Simulation summary

DFT-HSE06 run on GaAl3N4 (P-43m) finished: calculated smallest valence-to-conduction band separation at the same k-point = 4.63 eV, calculated SOC-corrected band gap = 4.62 eV; vs measured: Al0.75Ga0.25N (alloy, wurtzite, P63mc): band gap = 5.25 eV (film, 300 K, deep-UV photoluminescence); GaAl3N4 (alloy, P63mc): band gap = 5.2 eV (film, doped, 295 K, photoluminescence)
r²SCAN shifted to the HSE06 gap run on Tb3CuGeSe7 (P63) (remark: 4f levels left out) finished: calculated energy difference ΔE (absorption onset minus band gap) = 0.31 eV, absorption threshold for vertical transitions at α = 10 μm⁻¹ = 2.99 eV, direct-transition absorption coefficient α(589 nm) = 0.0067 per μm, ideal solar cell efficiency η (thickness L = 0.5 μm, direct absorption) = 12.9 %